First-principles data

HfAsI (P3m1), under -1% of biaxial strain in the (0001) plane (on the ordered crystal's own axes)
functional: WC
calculated widest gap near the Fermi level: 1.163 eV
calculated gap between filled and empty levels: 1.163 eV

TiZrBa2O6 (P4mm)
functional: HSE06
calculated widest gap near the Fermi level: 4.047 eV
calculated gap between filled and empty levels: 4.047 eV
experiment: TiZrBa2O6 (alloy, Pm-3m): band gap 3.3 eV (diffuse reflectance)

Cu2InGaO4 (P-3m1)
functional: HSE06
calculated widest gap near the Fermi level: 1.928 eV
calculated gap between filled and empty levels: 1.928 eV

C (Fd-3m), B substituting for C, 1 in 54
functional: AM05
calculated widest gap near the Fermi level: 3.893 eV
calculated gap between filled and empty levels: 0.000 eV
experiment: undoped C (diamond, Fd-3m): band gap 5.5 eV (bulk)